According to HSE06, In$_2$GaAlSb$_4$ [No. 115] has a theoretical smallest direct gap of 0.759 eV.
At the AM05 level, WMo$_2$CoRu [No. 42] shows a density of states within about 0.4 eV of the Fermi level of 1.057 states/eV per atom.
According to PET-OMat-S (machine-learned potential), Sc$_2$ZrN$_3$ [No. 164] (remark: without LO-TO splitting) has a highest zone-center phonon of 557 cm⁻¹.
According to HISS, Zr$_5$GeTa$_2$C$_2$ [No. 139] (remark: doubtful: the cell and its end members may not have kept one structure) has an energy of mixing from Zr3TaC and Ge3TaC in the Pm-3m structure of -76.37 meV/atom.
According to HSE06, BaLuO$_6$Br [No. 149] (3 GPa) has a theoretical smallest direct gap of 2.990 eV.
At the optB88-vdW level, La$_2$ScInO [No. 123] shows a formation energy of -1.53 eV per atom.
At the PBEsol level, InGa2AlAs4 [I-4] shows a lowest optical phonon at the zone centre (negative if imaginary) of 67.41 cm⁻¹, a mean lattice thermal conductivity at 300 K of 18.03 W/(m K), a lattice thermal conductivity across the c axis at 300 K of 18.82 W/(m K), a lattice thermal conductivity along the c axis at 300 K of 16.45 W/(m K) and a mean lattice thermal conductivity at 300 K with a single isotope of each element of 18.14 W/(m K).
According to optB86b-vdW, CaLuGaSi [Amm2] has a density of states within about 0.2 eV of the Fermi level of 0.691 states/eV per atom.
According to LDA, Ti$_3$GeO$_8$ [No. 21] has an energy of mixing from TiO2 and GeO2 in the I41/amd structure of 8.386 meV/atom.
According to PBEsol, InS [Pnnm] (+0.5% biaxial strain in the (100) plane) (remark: without LO-TO splitting) has a highest zone-center phonon of 315 cm⁻¹. In the lab, unstrained InS (Pnnm) shows a highest zone-centre phonon of 317.6 cm⁻¹ (single crystal, 300 K, Raman scattering).
According to PBEsol, CaFeO4 [I41/a] has a theoretical smallest direct gap of 0.789 eV.
According to SevenNet-l3i5 (machine-learned potential), Ba2Co3IrCu2 [Pm] has a bulk modulus of 74 GPa.
At the HSE06 level, Nb4Ni [C2/m] shows a theoretical band gap of 0.00 eV.
According to HSE06, Al$_6$BAs$_7$ [No. 160] has a volume of 21.7 Å³ per atom.
According to PBEsol, SrZrO3 [Imma] has a bulk modulus of 159 GPa. Experimentally, SrZrO3 (Pnma) has a bulk modulus of 157 GPa (powder, quoted from McKnight et al. and Knight and Bull).
According to HSE06, RhCu$_2$Mg$_3$ [No. 123] has a volume of 15.4 Å³ per atom.
According to r2SCAN, ZrZnCoAl [No. 216] has a lowest optical phonon at the zone centre (negative if imaginary) of 133.4 cm⁻¹.
According to HSE06, ordered CdSe$_{0.2}$Te$_{0.8}$ [No. 160] (-3% (0001) biaxial strain, out-of-plane dimension fixed) has a theoretical smallest direct gap of 1.280 eV, an energy relative to the unstrained cell of 19.63 meV/atom and a mean in-plane stress, positive in tension of -3.276 GPa. When unstrained CdSe0.2Te0.8 (alloy, F-43m) is measured, the band gap is 1.43 eV (photoluminescence).
At the LDA level, Pt$_5$In [No. 189] shows a volume of 15.5 Å³ per atom.
At the WC level, zinc telluride [No. 181] (-1.2% isotropic strain within the (11-20) plane) (remark: without LO-TO splitting) shows a highest zone-center phonon of 227 cm⁻¹. Experiment gives unstrained ZnTe (zinc blende, F-43m) a highest zone-centre phonon of 177 cm⁻¹ (single crystal, 300 K, off-resonance Raman).
According to SevenNet-l3i5+D3(BJ) (machine-learned potential), Zn$_3$Se$_2$Te [No. 44] has a volume of 24.5 Å³ per atom.
According to B3PW91, lithium indium sulfide [No. 160] has a theoretical band gap of 2.12 eV. As measured, LiInS2 (Pna21) has a band gap of 3.54 eV (single crystal).
According to HSE06, ordered Mg$_{0.25}$Zn$_{0.75}$Se [No. 215] (remark: without LO-TO splitting) has a highest zone-center phonon of 298 cm⁻¹.
At the PBEsol level, CsMg$_4$As$_3$ [No. 123] shows a hole mass (harmonic mean over directions) of 1.046 m_e, a shear modulus (Hill average) of 19.15 GPa, a Young's modulus (Hill average) of 46.88 GPa, an elastic constant C11 of 78.29 GPa and an elastic constant C12 of 14.00 GPa.
According to PET-OMAD-S (machine-learned potential), CsVOBr$_2$Cl$_2$ [No. 5] has a shear modulus (Hill average) of 3.34 GPa, a Young's modulus (Hill average) of 8.76 GPa, a highest zone-centre vibration of the computed cell of 1037 cm⁻¹, a Poisson's ratio (Hill average) of 0.312, a longitudinal speed of sound in a polycrystal of 1.861 km/s and a transverse speed of sound in a polycrystal of 0.973 km/s.
At the r2SCAN level, Cu$_2$AlGaS$_4$ [No. 82] shows a lattice constant a of 5.308 Å, a lattice constant c of 10.49 Å, a density of 3.956 g/cm³ and a mean distance to the nearest neighbour of 2.278 Å.
According to SevenNet-0 (machine-learned potential), Ni$_3$Al$_2$Si [No. 123] has a bulk modulus of 186 GPa.
According to MACE-MPA-0 (machine-learned potential), tetragonal barium peroxide [No. 139] (+1.5% [001] uniaxial strain) has a volume of 17.5 Å³ per atom. Measurements on unstrained BaO2 (I4/mmm) find a volume of 16.33 Å³/atom (diffraction).
At the TASK level, zinc-blende cadmium telluride (+1% isotropic strain within the (110) plane) shows a theoretical smallest direct gap of 1.808 eV. Experimentally, unstrained CdTe (F-43m) has a band gap of 1.49 eV (300 K).
At the PBEsol level, Sr$_4$OSe$_3$ [No. 166] shows a bulk modulus of 51 GPa.
At the EAM (force field) level, WMo2 [Cmmm] shows a volume of 15.8 Å³ per atom.
According to PBEsol, Na2SiN2 [C2/m] (remark: doubtful: it relaxed to a cell whose proportions differ from the given one's by over 8%) has a volume of 15.4 Å³ per atom.